Computed values

[r²SCAN-L] TaSn2 (P6_422): density of states within about 0.2 eV of the Fermi energy = 0.492 states/eV per atom
[PBEsol] BaScAgS2Se (Cmcm): E_f = -1.52 eV per atom
[HSE06] Sc3GeN2 (P6_3/mmc), O_N center, sublattice concentration 1/12 (remark: doubtful): ΔE_sub = -2.09 eV
[PBEsol] T′-lanthanum cuprate, Cd_La center, sublattice concentration 1/10: density of states within about 0.4 eV of the Fermi energy = 0.555 states/eV per atom
[CAM-B3LYP] YScTa2O8 (P2): median optical transition energy E_med = 13.52 eV
[PBEsol] Sc4RhPd2In (R-3m), Li substituting for Pd, 1 in 8: density of states within about 0.4 eV of the Fermi energy = 0.672 states/eV per atom
[HSE06] MnHgSe2 (R-3m), (11-20)-oriented surface, 6.7 Å thick layer: electron work function = 5.19 eV
[HSE06] Cs2Y2S3Te (P3m1): E_f = -1.92 eV per atom
[HSE06] Rb2Cd2OSe2 (C2/m), (010)-oriented surface, 10.6 Å thick layer: calculated band gap = 2.43 eV
[PBEsol] Co4PtNi (Pmm2), (110) surface, 4.1 Å film: net magnetization = 1.39 Bohr magnetons per atom
[LDA] InAlSb2 (R3m), Cd_Al center, sublattice concentration 1/7 (remark: doubtful: it includes the strain energy of another functional's geometry): ΔE_sub = 0.66 eV
[HSE06@PBE] BiSbSe2Te (R3m), nanosheet, 2L: calculated E_g^dir = 1.121 eV; vs experimental value: bulk BiSbSe2Te (tetradymite solid solution, R-3m): band gap 0.3 eV (77 K, scanning tunneling spectroscopy)
[r2SCAN] PtAu2Zn (I-4m2), Co substituting for Pt, 1 in 8: density of states within about 0.4 eV of the Fermi energy = 0.260 states/eV per atom, degree of spin polarisation around E_F = -4.45 %, cell spin magnetic moment = 1.98 μ_B, largest atomic spin magnetic moment = 2.035 μ_B
[HSE06] AgCu6 (Immm), (110)-oriented surface, 6.3 Å thick layer: electron work function = 4.60 eV
[PBEsol] LaSc2Al2 (P4/mbm), (100)-oriented surface, 17.0 Å thick layer: surface energy γ = 1.44 J m⁻²
[rev-vdW-DF2] Tl2ZrBr6 (R-3): effective mass of electrons = 1.55 mₑ
[LDA] Ca2Mg3Ag (P63/mmc), Hg substituting for Ag, 1 in 6 (remark: doubtful: it includes the strain energy of another functional's geometry): ΔE_sub = -1.02 eV
[rVV10] Al3GaGe4Se4 (Pm) (remark: doubtful: the gap is so narrow that the bands may be inverted): effective mass of electrons = 0.06 mₑ
[r²SCAN-L] Si3C (P-3m1), neutral C-on-Si antisite (next to 3 C), 32-atom cell, Si-rich: defect formation energy = 3.40 eV
[PBEsol] NiBi4 (P4/nbm), (100)-oriented surface, 13.0 Å thick layer: calculated band gap = 0.00 eV
[r2SCAN] BaLa8Ir4 (P-1): a-axis length = 4.332 Å, unit cell dimension b = 10.59 Å, c-axis length = 10.66 Å
[PBEsol] La2Rh2Ga (Cmce), (110)-oriented surface, 7.6 Å thick layer: surface energy γ = 1.24 J m⁻²
[GFN1-xTB (tight binding)] SnGeSi14 (I-4m2): calculated HOMO-LUMO gap = 0.027 eV
[r2SCAN] PdNiF6 (R-3), (11-20)-oriented surface, 12.3 Å thick layer: IP = 8.57 eV